Simulation summary

According to DFT (PBE), TlBiS2 (thallium bismuth sulfide) [R-3m] has a calculated minimum direct band gap of 0.229 eV. As measured, it has a band gap of 0.4 eV.
According to PBE+D3(BJ), a (001)-oriented slab of SrS (strontium sulfide) (thickness t ≈ 9 Å) has a valence band maximum below the vacuum level of 4.5 eV.
According to vdW-DF-cx, the (110) surface of GeSiO4 [C2221] (10.0 Å film) has a valence band maximum below the vacuum level of 8.1 eV.
According to HSE06@PBE, a 2D sheet of ordered Cd0.5Zn0.5Cl2 [C2/m] (1-layer-thick film) has a calculated bandgap energy of 5.5 eV.
According to DFT (PBE), MgAgAs-type LuAuSn has a mean atomic volume of 25 A^3/atom. As measured, LuAuSn (F-43m) has a volume of 23.58 Å³/atom (diffraction).
At the DFT-LDA level, the (11-20) Al1 Ga1 Hg1 O4 surface [R3m] (slab thickness = 6.3 Å) shows a valence band maximum below the vacuum level of 6.7 eV.
According to DFT (PBEsol), a sheet of ZrS2 has an electron affinity (EA) of 5.3 eV.
According to vdW-DF-cx, Nb1 W2 [Fmmm] has a density of electronic states g(E) within roughly 0.2 eV on either side of the Fermi level of 0.457 states/eV per atom and an average v_F of 7.833 10⁵ m/s.
At the SCAN level, ordered InAs0.5Sb0.5 [P3m1] (remark: doubtful: it includes the strain energy of another functional's geometry) shows a ΔH_f of -0.2 eV/atom.
At the BLYP level, the (010) surface of demicheleite-(I) (bismuth sulfoiodide) [Pnma] (slab thickness = 8.4 Å) shows an electron affinity (EA) of 3.5 eV. In the lab, BiSI (Pnma) shows an electron affinity of 4.3 eV (film, nanostructure, UPS ionisation energy minus optical gap).
At the DFT (PBEsol) level, Nb1 O5 Ta1 [P2_1/m] shows a mean atomic volume of 14 A^3/atom.
According to PBE0@PBE, a sheet of MgSbSe3 has an electron affinity (EA) of 4.4 eV.
According to r2SCAN meta-GGA, La6 O12 Ti1 V1 [P-62m] has a ρ of 4.619 g/cc, an average nearest-neighbor distance of 2.119 Å, an a of 7.270 Å, a unit-cell parameter c of 8.830 Å, a mean bond length at the Ti site for 3-fold coordination of 1.851 Å and a mean bond length at the V site for 3-fold coordination of 1.862 Å.
At the r2SCAN meta-GGA level, a (11-20)-oriented slab of ordered Mg0.5Zn0.5Se (thickness ≈ 10 Å, Te substituted for the outermost Se) shows a valence band maximum below the vacuum level of 6.0 eV.
At the DFT (PBE) level, Ge1 Hf1 O8 Ti1 Zr1 [I-4] shows a ΔH_f of -2.9 eV/atom.
According to r2SCAN meta-GGA, the (110) B2 CoTi surface (slab thickness = 8.4 Å) (remark: doubtful: it includes the strain energy of another functional's geometry) has a surface energy of 2.2 J/m^2.
At the r2SCAN meta-GGA level, a neutral In-site vacancy (site 5 of 6) in As5 In6 P1 [Cm] (36-atom supercell, referenced to the pure elements) shows a defect formation enthalpy ΔH_f of 4.0 eV.
At the DFT (PBE) level, ordered In0.5Ga1.5O3 [R3] shows a Hill shear modulus of 74.50 GPa, an E_VRH of 196.3 GPa, an elastic stiffness c11 of 318.6 GPa, an elastic stiffness c12 of 152.5 GPa, an elastic stiffness c13 of 103.5 GPa and an elastic stiffness c33 of 272.5 GPa.
According to WC, the (010) surface of Ge2Sb2Te5 (GST) [Cm] (slab thickness = 6.0 Å) (remark: doubtful: it includes the strain energy of another functional's geometry) has a surface energy of 0.2 J/m^2.
According to PBE+D3(BJ), a 2D sheet of Ge1 Se6 Sn2 [C2/m] (2 ML) (remark: doubtful: the gap is so narrow that the bands may be inverted) has an electron effective mass of 0.30 m₀.
According to r2SCAN meta-GGA, a 2D sheet of Br2 Cl1 Cr1 (remark: doubtful: it includes the strain energy of another functional's geometry) has a mixing energy relative to isostructural CrCl3 and CrBr3 sheets of 2.826 meV/atom.
According to r2SCAN meta-GGA, the (010) Al2 Li1 Na1 O4 surface [C2/m] (slab thickness = 7.1 Å) has a calculated bandgap energy of 3.8 eV.
According to DFT (PBE), the (11-20) surface of Zn2SeTe [R3m] (8.3 Å film) (remark: doubtful: it includes the strain energy of another functional's geometry) has a surface energy of 0.2 J/m^2.
At the DFT-LDA level, the (010) Ge1 Si1 W1 surface [Cmmm] (slab thickness = 15.9 Å) shows an E_vac − E_F of 4.6 eV.